First-principles data

PBEsol gives Ag2CuSn in Pm (+1.2% biaxial strain in the (001) plane) a cell volume per atom of 16.9 A^3/atom.

Stillinger-Weber (force field) predicts that hexagonal CdTe in P6_3mc has a cell volume per atom of 34.0 A^3/atom. In experiments on CdTe (F-43m), the volume is 34.01 Å³/atom (diffraction).

PBE predicts that HfTi3Si8 in Amm2 has a cell volume per atom of 14.9 A^3/atom.

SevenNet-0 (machine-learned potential) predicts that Ge2Sb2Te5 in Cm has a cell volume per atom of 32.6 A^3/atom.

PET-OMat-S (machine-learned potential) predicts that AuBe in P2_13 has a cell volume per atom of 13.0 A^3/atom. Experimentally, it has a volume of 12.71 Å³/atom (diffraction).

PET-OMat-S (machine-learned potential) predicts that Pb4SnSeTe4 in Imm2 (uniaxially strained by -1.2% along [001]) has a cell volume per atom of 33.8 A^3/atom.

LAK predicts that SrCaAsI in Pmm2 (-0.5% biaxial strain in the (001) plane) has a cell volume per atom of 45.3 A^3/atom.

PBE predicts that Al4P3N in P-43m has a cell volume per atom of 17.7 A^3/atom.

PBEsol predicts that Li2TaNbO6 in R3 (under 6 GPa) has a cell volume per atom of 10.4 A^3/atom.

PET-MAD-S 1.6+D3(BJ) (machine-learned potential) predicts that orthorhombic LaYO3 in Pnma has a cell volume per atom of 15.1 A^3/atom.

optB88-vdW predicts that Rb2Sn2O5 in P4/mmm has a cell volume per atom of 17.1 A^3/atom.

PET-OMAD-S (machine-learned potential) predicts that Ta2NbW2C5 in C2/m (uniaxially strained by +0.75% along [001]) has a cell volume per atom of 10.7 A^3/atom.